Task: estimate the PBE result for GeHf2O6 in C222 (at 1 GPa) (remark: doubtful).
Answer: reciprocal of the direction-averaged inverse hole effective mass 2.840 m_e

Task: estimate the PBE+U result for Mn4CrO8 in C2/m.
Answer: magnetization M 1.39 μB per atom

Task: estimate the PBEsol result for Al4PAs3 in Pmm2.
Answer: largest P–ligand distance in the first coordination shell 2.397 Å

Task: estimate the r2SCAN result for YSc2Al3N6 in C2/m (-2% biaxial strain in the (001) plane).
Answer: reciprocal of the direction-averaged inverse hole effective mass 0.462 m_e

Task: estimate the PBE+D3(BJ) result for ZrSnS3Se in P3m1.
Answer: V/N 23.0 Å³ per atom

Q: What does PET-OMAD-S (machine-learned potential) give for MoZrN2 in #187 (+1% equibiaxial strain in (0001), other strain components zero) (remark: without LO-TO splitting)?
A: The highest phonon wavenumber at q = 0 (without LO–TO splitting) is 571 cm-1.

Task: estimate the PBE result for a two-dimensional structure of VWS4 (under an in-plane biaxial strain of +2.4%) (remark: without LO-TO splitting).
Answer: highest phonon wavenumber at q = 0 (without LO–TO splitting) 387 cm-1

Q: What does rSCAN give for a two-dimensional structure of molybdenum disulfide (MoS2)?
A: The electron work function is 6.07 eV.

Task: estimate the PBE result for CoTi in Pm-3m (remark: doubtful).
Answer: maximum site-projected spin moment 0.000 Bohr magnetons and DOS spin polarization near E_F 26.46 %

Q: What does PET-OMat-S (machine-learned potential) give for AlBiO3 in #160?
A: The V/N is 11.5 Å³ per atom.

Task: estimate the r2SCAN result for Ga2Ca in #191 (initially P6/mmm).
Answer: D(E_F) 0.385 states/eV per atom and average Fermi velocity 7.814 10⁵ m/s

Task: estimate the r2SCAN result for Cd2TeS in Cm.
Answer: V/N 30.0 Å³ per atom

Experiment gives HfO2 (Fm-3m) a volume of 11.15 Å³/atom (diffraction).
Q: What does r2SCAN give for cubic hafnium oxide?
A: The V/N is 10.6 Å³ per atom.

Q: What does LDA give for ZnMgSe2 in #26?
A: The calculated lowest direct band-gap energy E_dir is 1.952 eV.

Experimentally, unstrained GeBi4Te7 (P-3m1) has a band gap of 0.22 eV (0 K, intrinsic conductivity against temperature).
Task: estimate the HSE03 result for GeBi4Te7 in #164 (+3% biaxial strain parallel to (0001)) (remark: doubtful: the step to a band edge, which was taken from another method's bands, may not hold here).
Answer: calculated lowest direct band-gap energy E_dir 0.458 eV

Q: What does PBE give for Ta2NbTi2C5 in #160?
A: The lattice constant a is 3.134 Å, the c-axis lattice parameter is 38.27 Å, the ρ is 9.347 g/cm3, the mean nearest-neighbour (NN) spacing is 2.207 Å, the shortest center-to-vertex distance in the Ti coordination polyhedron is 2.182 Å and the largest Ti–ligand distance in the first coordination shell is 2.210 Å.

Q: What does GLLB-SC give for WMoPb2O8 in #82?
A: The reciprocal of the direction-averaged inverse hole effective mass is 1.448 m_e.

Task: estimate the PBEsol result for NbHfCN in #123.
Answer: V/N 11.2 Å³ per atom

Task: estimate the PBEsol result for Ta6ZrC7 in #166 (+1% [0001] uniaxial strain).
Answer: average transverse strain -0.257 %

Task: estimate the vdW-DF result for Cd2SSe in #160 (+1.5% equibiaxial strain in (0001), other strain components zero).
Answer: electron effective mass 0.07 m_e

Task: estimate the r2SCAN result for CdZnVO4 in P4322.
Answer: maximum site-projected spin moment 1.000 Bohr magnetons

Q: What does PBE+D3 give for PbHgF6 in #123 (remark: doubtful: it includes the strain energy of another functional's geometry)?
A: The formation energy is -1.65 eV per atom.

Measurements on Zn0.5Ni0.5Fe2O4 (alloy, spinel, Fd-3m) find a saturation moment per atom of 0.714 μB (low temperature).
Task: estimate the HSE06 result for Fe4NiZnO8 in #160.
Answer: magnetization M 1.57 μB per atom

When GdAlO3 (perovskite, Pnma) is measured, the formation enthalpy is -1785 kJ/mol (298 K).
Task: estimate the PBE result for cubic gadolinium aluminate.
Answer: formation energy -3.21 eV per atom

In the lab, unstrained Nb2C (Mo2C type, P-3m1) shows a = 3.122, c = 4.964 Å and a density of 7.85 g/cm³ (x-ray).
Task: estimate the PBEsol result for diniobium carbide (Nb2C) in #164 (-1% biaxial strain parallel to (0001)).
Answer: lattice constant a 3.079 Å, c-axis lattice parameter 4.977 Å, ρ 8.039 g/cm3, mean nearest-neighbour (NN) spacing 2.172 Å, shortest center-to-vertex distance in the C coordination polyhedron 2.172 Å and largest C–ligand distance in the first coordination shell 2.172 Å

Task: estimate the PET-OMAD-S (machine-learned potential) result for K4PI in #166 (remark: doubtful: differences from other cells or methods may come from unequal k-meshes, smearings or other settings).
Answer: stiffness matrix element C44 7.25 GPa

Task: estimate the HSE06 result for Sc3AlN4 in #47.
Answer: calculated bandgap 1.34 eV

Task: estimate the PBEsol result for cobalt aluminide (CoAl) in #25 (initial symmetry Pmm2).
Answer: magnetization M 0.40 μB per atom

In the lab, Cu (Fm-3m) shows a bulk modulus of 137.3 GPa (fcc, 300 K, resonant ultrasound spectroscopy).
Task: estimate the PBE+D3(BJ) result for copper (Cu) in #225 (remark: doubtful).
Answer: bulk modulus K 166 GPa

Q: What does MACE-MPA-0 (machine-learned potential) give for Pb2CdSe3 in P-3m1?
A: The G_VRH is 18.13 GPa, the isotropic Young's modulus in the Voigt–Reuss–Hill (VRH) scheme is 48.32 GPa, the stiffness matrix element C11 is 69.08 GPa, the stiffness matrix element C12 is 38.31 GPa, the stiffness matrix element C13 is 36.86 GPa and the stiffness matrix element C33 is 70.87 GPa.

Q: What does PBE give for tetragonal Nb5Ge3 (-2% biaxial strain parallel to (001))?
A: The near-Fermi-level density of states (DOS, window half-width ≈ 0.4 eV) is 0.433 states/eV per atom, the E_strain is 15.19 meV atom⁻¹ and the ⟨σ_∥⟩ (tension positive) is -7.311 GPa.

Q: What does r2SCAN give for calcium digermanide (CaGe2) in #164?
A: The V/N is 23.0 Å³ per atom.